HSE predicts that rhombohedral As<sub>3</sub>K<sub>7</sub> [R3m] has a computed band gap of 0.36 eV.
r²SCAN predicts that orthorhombic In<sub>4</sub>La<sub>3</sub>Pt<sub>2</sub>U<sub>2</sub> [Pbam] has a computed band gap of 0.00 eV.
HSE predicts that triclinic F<sub>6</sub>LuRb<sub>2</sub>Tl [P-1] has a computed band gap of 5.92 eV.
GW (G₀W₀@r2SCAN) predicts that rhombohedral BFO<sub>3</sub>Si [R3] (start: r²SCAN) has a computed band gap of 11.11 eV.
HSE predicts that KBiP2S6 [Pc] has a computed band gap of 2.19 eV. Measurements on KBiP2S6 (P21) find an optical gap of 2.3 eV (give or take 0.1, at room temperature, by diffuse reflectance, on a powder).
r²SCAN predicts that tetragonal Bi<sub>2</sub>IO<sub>4</sub>Yb [P4/mmm] has a computed band gap of 0.51 eV.
r²SCAN gives TlSr2YCu2O7 [P4/mmm] a computed band gap of 0.46 eV.
r2SCAN+U+rVV10 gives CsMnBrCl3 [R3] a computed band gap of 0.98 eV.
GGA-PBE gives tetragonal InLa<sub>2</sub>Sn<sub>2</sub> [P4/mbm] a computed band gap of 0.00 eV.
HSE predicts that trigonal F<sub>7</sub>LaSr<sub>2</sub> [P3m1] has a computed band gap of 8.55 eV.
r²SCAN gives TiFeBe2Ge [I4/mmm] (no spin) a computed band gap of 0.00 eV.
GGA-PBE gives ScFeGe [P-62m] a computed band gap of 0.00 eV.
r²SCAN gives cubic Ag<sub>2</sub>CdZn [Fm-3m] a computed band gap of 0.00 eV.
r²SCAN gives ThIrAl [P-62m] a computed band gap of 0.00 eV.
HSE predicts that orthorhombic AlFO<sub>4</sub>S [P2<sub>1</sub>2<sub>1</sub>2<sub>1</sub>] has a computed band gap of 8.48 eV.
HSE predicts that rhombohedral Cd<sub>2</sub>Cl<sub>7</sub>Na<sub>3</sub> [R-3m] has a computed band gap of 4.18 eV.
HSE gives tetragonal AgTcO<sub>4</sub> (silver pertechnetate) [I4<sub>1</sub>/amd] a computed band gap of 3.31 eV.
DD-r2SCANH gives cubic Mg(NO<sub>3</sub>)<sub>2</sub> (magnesium nitrate) [Pa-3] a computed band gap of 8.94 eV.
r²SCAN gives Ca3CoNi7Cu [R3m] a computed band gap of 0.00 eV.
HSE predicts that RbNaCdTe2 [I-4m2] has a computed band gap of 1.85 eV.
r²SCAN predicts that tetragonal Pt<sub>3</sub>Si [I4/mcm] has a computed band gap of 0.00 eV.
r²SCAN predicts that hexagonal B<sub>6</sub>TaWZr [P6<sub>3</sub>/mmc] has a computed band gap of 0.00 eV.
HSE gives monoclinic Ag<sub>2</sub>HgS<sub>2</sub> [C2/m] a computed band gap of 1.79 eV.
HSEsol predicts that orthorhombic Te<sub>2</sub>Cl (ditellurium chloride) [Pnma] has a computed band gap of 0.97 eV.